Ni2Ti2N3F3 [R3, rhombohedral]; DFT (PBEsol); highest spin moment of any atom: 0.000 Bohr magnetons
Gd2GeMoO8 [I-4]; PBE+U; highest spin moment of any atom: 6.840 Bohr magnetons
HfGe2VO8 [C222, orthorhombic]; DFT (PBE); highest spin moment of any atom: 0.961 Bohr magnetons
3R-lithium titanium disulfide; optB88-vdW (remark: doubtful); highest spin moment of any atom: 0.314 Bohr magnetons
LaCeO3 [P3m1], +0.8% biaxial strain in the (0001) plane; DFT (PBEsol); highest spin moment of any atom: 0.842 Bohr magnetons; elastic strain energy: 1.231 meV per atom; half-trace of the in-plane stress tensor (compression negative): 1.750 GPa
LiBiCr2O6 [Cmm2, orthorhombic]; PBE+U; highest spin moment of any atom: 2.140 Bohr magnetons
Mn2P2S3Se3 [Cm]; LDA+U; highest spin moment of any atom: 4.301 Bohr magnetons; vs experiment: MnPS1.5Se1.5 (alloy, layered rhombohedral, MnPSe3 type, R-3): ordered moment 4.37 μB (for Mn, 15 K, neutron magnetic PDF)
Cs2VPbI6 [Fm-3m, cubic]; DFT (PBE); highest spin moment of any atom: 2.561 Bohr magnetons
Ca5Mn4CO13 [Pm]; PBE+U; highest spin moment of any atom: 3.860 Bohr magnetons
NaLi3Mn2F12 [P-3]; PBE+U; highest spin moment of any atom: 2.970 Bohr magnetons
Fe2CoBO5 [P-1, triclinic]; PBE+U; highest spin moment of any atom: 4.250 Bohr magnetons
FeGaO3 (gallium ferrite) [R32, rhombohedral], at p = 4 GPa; DFT (PBEsol); highest spin moment of any atom: 3.376 Bohr magnetons; vs experiment: FeGaO3 (Pna21) at ambient pressure: ordered moment 4.5 μB (for Fe, Fe2 site)